DFT results

CHGNet 0.3.0 (machine-learned potential) run on cubic perovskite europium(II) titanate, -1% uniaxial deformation along [110] finished: mean atomic volume = 12.2 A^3/atom [measured: unstrained EuTiO3 (Pm-3m): volume 11.91 Å³/atom (diffraction)]
PET-OMAD-S (machine-learned potential) run on RuRh (space group C2, No. 5), (010)-plane biaxial strain: -1% finished: mean atomic volume = 13.2 A^3/atom